First-principles data

compound & symmetry & system & method & remark & result & measured \\
\hline
SmTiO$_{3}$Cl & C2/m & - & DFT (r2SCAN) & - & volume per atom 15.5 Å³ per atom & volume = 15.44 Å³/atom (diffraction) \\
InAl$_{31}$Ge$_{16}$Te$_{16}$ & P2 & - & HSEsol & - & calculated band gap 1.54 eV & - \\
(131) MnFe$_{2}$Ga$_{3}$ surface & Cmmm & - & RPBE & - & H adsorption energy (RPBE) -0.19 eV; N adsorption energy (RPBE) 0.25 eV; hydrogen adsorption energy minus nitrogen adsorption energy calculated with the RPBE functional -0.44 eV & - \\
wadsleyite (dimagnesium silicate) & - & (001) facet & DD-RSH-CAM, as a correction to r2SCAN+rVV10 & about 0.3 eV less on a face of like energy & ionisation energy (DD-RSH-CAM) 9.61 eV; electron affinity (EA) from the DD-RSH-CAM hybrid functional 0.73 eV & - \\